First-principles data

| Compound | Space group | System | expt. | Functional | Remark | Result |
|---|---|---|---|---|---|---|
| TaCoSe5 | Cmcm, no. 63 | uniaxial [100] strain of +1.5% | - | rev-vdW-DF2 | - | DOS near EF (about ±0.4 eV) 0.700 states/eV per atom |
| ScTaCoSi2 | C2/m, no. 12 | - | - | r²SCAN | - | enthalpy of formation -0.70 eV atom⁻¹ |
| Rb2K2MgP2 | R-3m, no. 166 | - | - | GGA-PBEsol | - | compression modulus 15 GPa |
| Ba2AgAu4Sb3 | P-4m2, no. 115 | uniaxial [110] strain of +0.75% | - | r²SCAN | - | cell volume per atom 26.0 Å3/atom |
| rock salt CdTe | Fm-3m, no. 225 | (110) plane strained biaxially by -1.5% | unstrained CdTe (F-43m): density = 5.85 g/cm³ (300 K) | r²SCAN | - | density 7.192 g/cm3; mean nearest-neighbour distance 2.997 Å; shortest Cd nearest-neighbour distance 2.997 Å; longest Cd bond length in the first coordination shell 3.041 Å; ε⊥ (normal to the (110) plane) 1.427 % |
| Ca2CrP3 | P-1, no. 2 | (001) plane strained biaxially by -2% | - | HSE | - | computed bandgap 0.00 eV |
| BaCu2S2 | I4/mmm, no. 139 | - | BaCu2S2 (α, Pnma): band gap = 2.3 eV | GW (G0W0@PBE) | - | computed bandgap 0.91 eV |
| Rb2NaZnF6 | I4/mmm | on the lattice of K2NaZnF6 | - | r²SCAN | - | compression modulus 64 GPa |
| AsSe | C2/c, no. 15 | under 3 GPa pressure | - | rev-vdW-DF2 | - | direction-averaged hole mass mh (harmonic mean) 0.585 m_0 |
| VW3Se8 | Pmm2, no. 25 | - | - | LDA | doubtful: it includes the strain energy of another functional's geometry | enthalpy of formation -0.62 eV atom⁻¹ |
| Ru7Rh2Ni | P3m1 | -4.5% biaxial strain in the (0001) plane | - | HISS | - | computed bandgap 0.00 eV |
| HfTiNi2Cu2In2 | I-4, no. 82 | - | - | GGA-PBEsol | - | enthalpy of formation -0.18 eV atom⁻¹ |
| SrYMg4Co2 | Amm2, no. 38 | lattice parameters set to SrYMg4Pt2 values | - | HSE | - | DOS near EF (about ±0.2 eV) 0.466 states/eV per atom; spin polarisation in the vicinity of the Fermi level -7.84 %; largest on-site spin moment 1.966 Bohr magnetons |
| Ta2Ni2AlIn | P-4m2, no. 115 | lattice parameters set to Ta2Pt2AlIn values | - | HSE | - | compression modulus 84 GPa |
| MgSnSi2O7 | C2, no. 5 | - | - | sX-LDA | - | energy at which optical absorption first reaches 10 per micrometre 6.552 eV; spectral reflectance at 589 nm 6.429 %; refractive index n (λ = 589 nm) 1.679; k at 589 nm 0.000; refractive index n (λ = 193 nm) 1.988; k at 193 nm 0.119 |
| W2Ru7Ni | P3m1, no. 156 | - | - | LDA | - | DOS near EF (about ±0.2 eV) 0.904 states/eV per atom |
| CoPtCu5 | Cm, no. 8 | (001) plane strained biaxially by +2% | - | PET-OMat-S (machine-learned potential) | - | ΔE vs. the undeformed cell 7.195 meV per atom; average of the two in-plane principal stresses (tension taken as positive) 4.612 GPa |
| C18H8N4O2 | P21/c, no. 14 | under 2 GPa pressure | C18H8N4O2 (P21/c) at ambient pressure: volume = 10.16 Å³/atom (296 K, diffraction) | MACE-MPA-0+D3(BJ) (machine-learned potential) | - | cell volume per atom 9.1 Å3/atom |
| CrRh3 | Pm-3m, no. 221 | - | - | r²SCAN | - | DOS near EF (about ±0.2 eV) 1.007 states/eV per atom; Fermi velocity averaged over the Fermi surface 5.026 10⁵ m/s; spin polarisation in the vicinity of the Fermi level 23.05 %; largest on-site spin moment 2.683 Bohr magnetons |
| WS2 | P-6m2, no. 187 | (0001) plane strained biaxially by -0.75% | - | r2SCAN+D3(BJ) | - | CBM effective mass 0.54 m_0 |
| YRuPO | P4/nmm, no. 129 | (001) plane strained biaxially by +1% | - | LDA+SOC | - | DOS near EF (about ±0.2 eV) 0.307 states/eV per atom |
| SrCd2N2 | P-3m1 | - | - | GGA-PBEsol | - | compression modulus 99 GPa |
| IrSnTe4 | P2/m | - | - | HSE06+D3(BJ) | - | computed bandgap 0.00 eV |
| FeSeO | P21/c, no. 14 | (100) plane strained biaxially by +2.4% | - | r²SCAN | - | cell volume per atom 12.4 Å3/atom |